First-principles data

- TiNb4CN4 (R3m), under 2.5 GPa: r2SCAN+D3(BJ)-ATM volume 10 Å³/atom
- ZnMgGe2O4 (Pm), Pm configuration, 58% heteroatomic pairs: PBE (remark: doubtful: it includes the strain energy of another functional's geometry) total energy minus that of the Pm configuration in which 50% of pairs are unlike -55.44 meV atom⁻¹
- barium bismuth niobium oxide Ba2BiNbO6 (P4/mmm): PBEsol density of states within about 0.2 eV of the Fermi energy 0.127 states/eV per atom
- Ga8Te2Se5S (Pm): PBE+D3(BJ) orientationally averaged effective hole mass (harmonic average) 0.201 m_e
- GaIn5SbAs5 (P3m1): MACE-MPA-0 (machine-learned potential) shear modulus (VRH average) 21.04 GPa, E_Hill 55.44 GPa, c11 85.47 GPa, c12 36.39 GPa, c13 30.25 GPa, c33 91.63 GPa
- barium silver titanium selenide BaAg2TiSe4 (I222), -1% (010) biaxial strain: PBE volume 28 Å³/atom
- gallium indium arsenide GaIn2As3 (Cmcm), under 6 GPa: LDA calculated band gap Eg 0.0 eV
- hafnium tantalum niobium carbide HfTa2Nb3C6 (Cm), -1.5% (100) biaxial strain: PBEsol volume 11 Å³/atom
- 8H-ZnS: Stillinger-Weber (force field) volume 20 Å³/atom; vs experimental value: volume = 19.71 Å³/atom (8-layer polytype, diffraction)
- TiGeSi (F222): PET-OMat-S (machine-learned potential) formation enthalpy -0.5 eV/atom
- TiNbCu2 intermetallic (Pmm2), under 2 GPa: PBE longest Nb bond length in the first coordination shell 2.813 Å, volumetric strain -1.485 %
- niobium molybdenum nitride NbMoN2 (P-6m2): PBE formation enthalpy -0.8 eV/atom
- Mn5MgS3Se3 (P3m1), -1.5% (10-10) biaxial strain: MACE-MPA-0 (machine-learned potential) volume 24 Å³/atom
- tantalum arsenide TaAs (P-6m2), -1.5% (0001) biaxial strain: rSCAN density of states within about 0.2 eV of the Fermi energy 0.123 states/eV per atom, strain energy Es 6.596 meV atom⁻¹, average in-plane stress (σxx + σyy)/2 (tensile > 0) -4.098 GPa
- Al3NPAs (P3m1), +2.4% [0001] uniaxial strain: r2SCAN+D4 strain energy Es 6.648 meV atom⁻¹, uniaxial normal stress (compression negative) 5.120 GPa
- Ti2AgIn intermetallic (P4mm): LDA density of states within about 0.2 eV of the Fermi energy 0.996 states/eV per atom, Fermi-surface average of vF 2.575 10⁵ m/s
- MoAs (I41md): PBEsol density 8.919 g/cm³, average nearest-neighbor distance ⟨dNN⟩ 2.537 Å, lattice parameter a 3.328 Å, unit-cell edge length c 11.49 Å, average distance from the Mo site to its 6 nearest neighbors 2.539 Å
- oP10-FeB4, under 2.5 GPa: PBEsol longest Fe bond length in the first coordination shell 2.226 Å, volumetric strain -0.851 %
- farringtonite Mg3P2O8 (P21/c): HSE06@PBE calculated min. direct gap 6.945 eV
- Au3CuSn4 (Pmma), +3% uniaxial strain along [001]: revPBE calculated band gap Eg 0.0 eV
- hafnium zirconium vanadium nitride HfZrVN3 (Imm2), +2% (001) biaxial strain: PBEsol volume 11 Å³/atom
- LiAgCr2O4 (P63/mmc): PBE+U lattice parameter a 3.057 Å, unit-cell edge length c 23.63 Å
- Cu2Ba2PSb (P-6m2): PBEsol formation enthalpy -0.7 eV/atom
- cadmium oxide CdO, two-dimensional structure, under an in-plane biaxial strain of -2.4%: PBE+D3(BJ) maximum zone-centre vibrational frequency of the computational cell 512.9 cm⁻¹, strain energy Es 13.44 meV atom⁻¹, average in-plane stress σ2D (+ tensile, − compressive) -1.890 N/m
- Al2CS (R-3m), +1% [1-100] uniaxial strain: PW91 density of states within about 0.2 eV of the Fermi energy 0.033 states/eV per atom
- SrK4Se2F2 (P4/mmm), +1.2% [001] uniaxial strain: PBE0@PBE calculated min. direct gap 2.965 eV
- potassium magnesium iron fluoride K2MgFeF6 (C2/m): r2SCAN+rVV10 formation enthalpy -3.1 eV/atom
- La2Cl3Br3 (P-6): WC volume 28 Å³/atom
- NbReS4, sheet: PBEsol lattice parameter a 3.166 Å, b-axis length 5.487 Å, average nearest-neighbor distance ⟨dNN⟩ 2.391 Å, thickness t measured between outermost atomic centres 3.191 Å, shortest Re–X distance (X in the first shell) 2.380 Å, longest Re bond length in the first coordination shell 2.387 Å
- magnesium titanium cobalt carbide MgTiCo6C2 (P4/mmm): r2SCAN K0 236 GPa
- FeNi (R-3m): PBE density of states within about 0.2 eV of the Fermi energy 0.870 states/eV per atom, Fermi-surface average of vF 3.572 10⁵ m/s, electron spin polarization in an energy window around EF -52.04 %, largest atomic spin magnetic moment 2.461 Bohr magnetons; vs experimental value: Fe0.5Ni0.5 (alloy, Fm-3m): ordered moment = 2.54 μB (single crystal, for Fe, 300 K, disordered, neutron scattering)
- Pd4Cu5Sn3 intermetallic (P3m1): PET-OMat-S (machine-learned potential) c11 177.8 GPa, c12 110.3 GPa, c13 91.79 GPa, c33 194.4 GPa, c44 13.12 GPa